Calculated properties

When Y6Ga6Se2S [C2/m] is calculated with LDA (remark: doubtful: it includes the strain energy of another functional's geometry), the formation energy is -1.32 eV/atom.
When In3P2As [Cc] is calculated with GGA-PBEsol (remark: doubtful: the gap is so narrow that the bands may be inverted), the hole mass (harmonic mean over directions) is 0.053 m_e.
We ran GGA-PBEsol on V2CrCo [P4/mmm] and found that its volume is 11.7 Å³/atom.
We ran HSE03 on MoPt3 [Pmmm] and found that its density of states within about 0.4 eV of the Fermi level is 0.592 states/eV per atom.
When substitutional H on the O site (H_{O}) in AgBO2 [I-42d] (1 in 16) is calculated with r²SCAN, the mean distance from the doped site to its 2 nearest neighbours is 1.858 Å and the change in volume per atom is 5.279 %.
We ran HSEsol on substitutional Fe on the Si site (Fe_{Si}) in SiO2 [P6_322] (1 in 12) and found that its theoretical gap between filled and empty levels is 1.167 eV, its net spin moment of the cell is 4 μB and its largest spin moment on one atom is 3.583 μB.
We ran r²SCAN on a neutral interstitial N atom (N_{i}) in Mn4GeS8 [R-3m] (26-atom cell) and found that its largest shift of a host atom is 2.149 Å.
We ran GGA-PBEsol on PuOCl(100) surface [P4/nmm] (7.9 Å film) and found that its mean distance to the nearest neighbour is 2.435 Å, its distance between the film's outermost nuclei is 5.990 Å and its shortest distance between two atoms is 2.161 Å.
When a 2D sheet of SrMgBiI [R-3m] (1 layer) is calculated with LDA, the cleavage energy is 0.14 J/m2.
When CrTa2NbC4 [R3m] is calculated with OFR2, the density of states within about 0.4 eV of the Fermi level is 0.356 states/eV per atom, the spin polarisation near the Fermi level is 5.87 % and the largest spin moment on one atom is 2.197 μB.
When As substituting for Si in Ge5Si [P31m] (25% As) is calculated with HSE06, the theoretical widest gap near the Fermi level is 0.229 eV and the theoretical gap between filled and empty levels is 0.000 eV.
When substitutional Sn on the Ti site (Sn_{Ti}) in antiperovskite Ti3InN (4.17% Sn) is calculated with r2SCAN+rVV10 (remark: doubtful: the moment doesn't fit the electron count, so bands are partly filled on this k-mesh), the net spin moment of the cell is 8.685 μB and the largest spin moment on one atom is 0.531 μB.
We ran r²SCAN on Na4C4P3N [Fmm2] (remark: doubtful) and found that its hole mass (harmonic mean over directions) is 1.601 m_e.
When AuSnBi2(100) surface [Pmmn] (7.8 Å film) is calculated with GGA-PBEsol, the theoretical band gap is 0.00 eV.
When Hf3ZrNi2Ge2Si2 [Cm] is calculated with BEEF-vdW (remark: doubtful: it includes the strain energy of another functional's geometry), the energy of mixing from Hf2NiGeSi and Zr2NiGeSi in the C2/m structure is 4.631 meV/atom.
We ran r²SCAN on substitutional Sb on the Zr site (Sb_{Zr}) (6-fold site) in hexagonal ZrO [P-62m] (16.7% Sb) and found that its density of states within about 0.4 eV of the Fermi level is 0.275 states/eV per atom.
When a neutral Te vacancy (V_{Te}) (site 1 of 6) in CdHgZnTe3 [P3m1] (36-atom cell) is calculated with HISS, the theoretical widest gap near the Fermi level is 0.919 eV and the theoretical gap between filled and empty levels is 0.919 eV.
When MgZn2HgSe2Te2 [Pm] is calculated with LDA, the electron effective mass is 0.05 m_e.
When RuCo2GeSi2 [P4mm] is calculated with MACE-MPA-0 (machine-learned potential), the volume is 11.7 Å³/atom.
When Y3Ru2Au [P4/mmm] is calculated with r2SCAN+D3(BJ)+SOC, the formation energy is -0.59 eV/atom.
When CrPtNi3(010) surface [C2/m] (7.2 Å film) is calculated with r²SCAN, the surface energy is 2.59 J/m2.
We ran r2SCAN+SOC on the (10-10) surface of Y3PdIn2Al3 [P-62m] (6.2 Å film) and found that its density of states within about 0.2 eV of the Fermi level is 0.869 states/eV per atom.
When Pd2AsSe [P21/c] is calculated with r²SCAN, the density of states within about 0.4 eV of the Fermi level is 0.458 states/eV per atom.
We ran CHGNet 0.3.0 (machine-learned potential) on Nb2Cu(101) surface [I4/mcm] (3.8 Å film) and found that its surface energy is 1.73 J/m2.
When MoCS [Cmc2_1] is calculated with PET-OMat-S (machine-learned potential) (remark: without LO-TO splitting), the highest zone-center phonon is 732 cm-1.
When Ba2ZnSn(110) surface [Fm-3m] (5.8 Å film) is calculated with LDA, the work function is 2.75 eV.
We ran HISS on ilmenite-type ZnSnO3(10-11) surface (8.7 Å film) and found that its theoretical band gap is 3.87 eV. Experiment gives bulk ZnSnO3 (R-3) an optical gap of 3.7 eV (at an unstated temperature, by optical absorption).
We ran GGA-PBEsol on FeSb2(010) surface [Pnnm] (16.1 Å film) and found that its mean distance to the nearest neighbour is 2.525 Å, its distance between the film's outermost nuclei is 14.92 Å and its shortest distance between two atoms is 2.514 Å.
When the (311) surface of Pd2P [Fm-3m] (8.5 Å film) is calculated with vdW-DF3-opt2, the theoretical band gap is 0.00 eV.
We ran PBEsol+DMFT on SrNi2P2(100) surface [I4/mmm] (7.8 Å film) and found that its largest lasting moment of a d shell in the paramagnet is 0.092 μB, its largest instantaneous moment of a d shell is 0.997 μB and its mass enhancement of the quasiparticles is 1.231.
We ran GGA-PBEsol on KMnTe2(100) surface [I-4m2] (10.7 Å film) and found that its mean distance to the nearest neighbour is 2.782 Å, its distance between the film's outermost nuclei is 8.729 Å and its shortest distance between two atoms is 2.455 Å.
When a (010)-oriented film of MgLa2IrO6 (about 8 Å thick) is calculated with GGA-PBEsol, the lattice constant a is 5.533 Å, the lattice constant b is 7.861 Å, the mean distance to the nearest neighbour is 2.050 Å and the height between the outermost atoms is 7.597 Å.